Q: What does GGA-PBEsol give for CdHg2S3 [C2]?
A: The volume is 23.1 Å3/atom.

Q: What does GGA-PBE give for wurtzite AlSb [P63mc] (+2.4% biaxial strain in the (0001) plane)?
A: The volume is 31.4 Å3/atom.
When unstrained AlSb (F-43m) is measured, the volume is 28.86 Å³/atom (diffraction).

Q: What does revPBE give for ordered Hf0.5Ti0.5O2 [I-4m2]?
A: The volume is 13.3 Å3/atom.

Task: estimate the PET-OMat-S (machine-learned potential) result for Cd5S2Se2Te [R3m].
Answer: volume 29.6 Å3/atom

Task: estimate the WC result for ordered Sn0.25Si0.25Ge0.5 [P-4m2] (+2.4% uniaxial strain along [001]).
Answer: volume 25.0 Å3/atom

Q: What does MACE-MPA-0 (machine-learned potential) give for Zr4Al3C6 [P63/mmc]?
A: The volume is 12.4 Å3/atom.

Task: estimate the GGA-PBE result for Ge3Si11 [Imm2] (at 6 GPa).
Answer: volume 19.8 Å3/atom

Q: What does PW91 give for rhombohedral Al4C3 [R-3m] (-0.8% biaxial strain in the (0001) plane)?
A: The volume is 11.5 Å3/atom.
Experimentally, unstrained Al4C3 (R-3m) has a volume of 11.42 Å³/atom (diffraction).

Task: estimate the GGA-PBEsol result for CSi9 [I-4m2].
Answer: volume 17.8 Å3/atom

Task: estimate the GGA-PBEsol result for AuCu2Sn [Pmmn].
Answer: volume 15.4 Å3/atom

Q: What does PET-OMAD-S+D3(BJ) (machine-learned potential) give for InGaP2 [Amm2]?
A: The volume is 22.0 Å3/atom.

Q: What does DFT-LDA give for Ge2C3 [R-3m] (at 3 GPa)?
A: The volume is 10.3 Å3/atom.